Within HSE06 hybrid DFT, BaSrCdBr6 in Imm2 is found to have an enthalpy of formation of -1.86 eV atom⁻¹.
Within r2SCAN meta-GGA, InGa3As2SbP in Pm is found to have an enthalpy of formation of -0.33 eV atom⁻¹.
Within PET-OMAD-S (machine-learned potential), Cs2RbTlCl4 in I4/mmm (-2% strain applied along the [001] axis) (remark: without LO-TO splitting) is found to have a highest Γ-point phonon frequency of 154 cm^-1.
Within DFT (PBEsol), Ga2NP in R3m (+2% uniaxial strain along [1-100], other dimensions held) is found to have an electronic density of states near the Fermi level (within about 0.2 eV) of 0.078 states/eV per atom, a direction-averaged ωp of 1.577 eV, a direction-averaged resistivity scaling figure of merit (ρ0λ) of 89.83 10⁻¹⁶ Ω m², an energy difference ΔE with respect to the unstrained lattice of 3.385 meV atom⁻¹ and a uniaxial tensile stress (negative in compression) of 3.470 GPa.
Within r2SCAN meta-GGA, K3Ag3P2 in R-3m (on the lattice of K3Ag3As2) (remark: without LO-TO splitting) is found to have a highest Γ-point phonon frequency of 299 cm^-1.
Within PET-MAD-S 1.6 (machine-learned potential), CdAlF6 in R-3 is found to have a VRH shear modulus G of 19.53 GPa, an E_VRH of 45.15 GPa, an elastic stiffness constant C11 of 44.82 GPa, an elastic stiffness constant C12 of -5.72 GPa, an elastic stiffness constant C13 of 19.71 GPa and an elastic stiffness constant C33 of 60.52 GPa.
alpha-Sr2VO4 in I4/mmm (under biaxial strain of +2.4% in the (100) plane, other dimensions fixed) was studied in MACE-MPA-0 (machine-learned potential), where its lowest zone-center optical phonon frequency (negative if imaginary) equals 60.28 cm^-1.
Within r2SCAN meta-GGA, InAl2PSb2 in Imm2 is found to have a maximum phonon frequency at Γ (simulation cell) of 421.4 cm^-1.
RbIn2ClBr2 in I4/mmm was studied in HSE06 hybrid DFT, where its average volume per atom equals 37.5 Å³/atom.
Within optB88-vdW, ScAlN2 in R-3m (-2.4% strain applied along the [11-20] axis) is found to have an average volume per atom of 9.8 Å³/atom.
Within r2SCAN meta-GGA, SrNbP2O8 in C2/m (remark: without LO-TO splitting) is found to have a highest Γ-point phonon frequency of 1198 cm^-1.
Mo3As2P in R32 was studied in r2SCAN meta-GGA, where its enthalpy of formation equals -0.40 eV atom⁻¹.
Sc2CoIn in P4/mmm (-1% biaxial strain in the (100) plane) was studied in DFT (PBEsol), where its magnetic moment equals 0.15 μB per atom.
Within mBEEF, TiPtAl2 in P4/mmm is found to have a computed band gap of 0.00 eV.
NaAl2BiO6 in R3 was studied in WC (remark: doubtful: it includes the strain energy of another functional's geometry), where its enthalpy of formation equals -2.05 eV atom⁻¹.
Within TM, Cd3Cu3S2Se4 in P-3m1 is found to have a computed band gap of 0.00 eV.
Ba2LaNbO6 in I4/m (-0.8% strain applied along the [100] axis) was studied in HSE06 hybrid DFT, where its computed band gap equals 4.60 eV.
Within DFT (PBEsol), ZrIrAuZn in I-4m2 is found to have an elastic stiffness constant C13 of 157.4 GPa, an elastic stiffness constant C33 of 292.7 GPa, an elastic stiffness constant C44 of 66.30 GPa, a ħω_p,ab of 1.749 eV, a direction-averaged resistivity scaling figure of merit (ρ0λ) of 72.50 10⁻¹⁶ Ω m² and a Poisson's ratio (Voigt–Reuss–Hill average) of 0.377.
Within HSE06+D3(BJ), InGaS2 in R3m (+0.5% strain applied along the [0001] axis) is found to have a lowest zone-center optical phonon frequency (negative if imaginary) of 24.72 cm^-1.
Within rVV10, Hf3S4Se2 in P31m is found to have an enthalpy of formation of -1.56 eV atom⁻¹.
ScZrRuAu in P4mm (constrained to the ScZrRuRh lattice) was studied in HSE12, where its computed band gap equals 0.00 eV.
Within r2SCAN meta-GGA, Hf2MnIr in Fm-3m is found to have a lattice parameter a of 6.401 Å, a density ρ of 15.30 g/cc and a mean NN distance of 2.772 Å.
Mg2RuGa in P6_3/mmc was studied in HSE06 hybrid DFT, where its computed band gap equals 0.00 eV.
BaCaSbF in P4/nmm (constrained to the BaCaAsF lattice) was studied in r2SCAN meta-GGA (remark: without LO-TO splitting), where its highest Γ-point phonon frequency equals 263 cm^-1.
Within TPSS, Na2ZrAs2 in P-3m1 is found to have an enthalpy of formation of -0.64 eV atom⁻¹.
Measurements on unstrained GaN (P63mc) find a band gap of 3.45 eV (298 K, direct). GaN (gallium nitride) (+2.4% uniaxial deformation along [11-20], cell otherwise fixed) was studied in evGW0@r²SCAN (remark: doubtful: the result may have an error that comes from the set-up or the analysis), where its computed band gap equals 3.12 eV.
When Co0.75Mn0.25 (alloy, Fm-3m) is measured, the saturation moment per atom is 0.5 μB (magnetisation). MnCo3 in Pm-3m was studied in OFR2, where its magnetic moment equals 1.40 μB per atom.
Ti2VSi2Ge in Cmmm was studied in RPA@r²SCAN, where its enthalpy of formation equals -0.36 eV atom⁻¹.
MgZnSe2 in P-4m2 was studied in DFT (PBEsol), where its average volume per atom equals 24.2 Å³/atom.
Na2Mg2SbP in P4/nmm (superlattice period 2 + 2) was studied in r2SCAN meta-GGA, where its hole conductivity effective mass (directional harmonic mean) equals 0.462 m_e.
BaMgZnGa2 in I-4m2 was studied in HSE06 hybrid DFT, where its incompressibility equals 43 GPa.
Experiment gives unstrained CuGaS2 (chalcopyrite, I-42d) a band gap of 2.5 eV (298 K). Within GW (G₀W₀@HSE06), chalcopyrite copper gallium sulfide in I-42d ((001) biaxial strain, ε = -0.75%) is found to have a computed band gap of 2.14 eV.